formula  symmetry  experiment  theory  remark  mean atomic volume [A^3/atom]
fluorite-type Al<sub>2</sub>Pt  Fm-3m  volume = 17.20 Å³/atom (diffraction)  r2SCAN+rVV10  -  17.0
VCl2  C2/m  -  PET-OMat-S+D3(BJ) (machine-learned potential)  doubtful: it relaxed to a cell whose proportions differ from the given one's by over 8%  20.8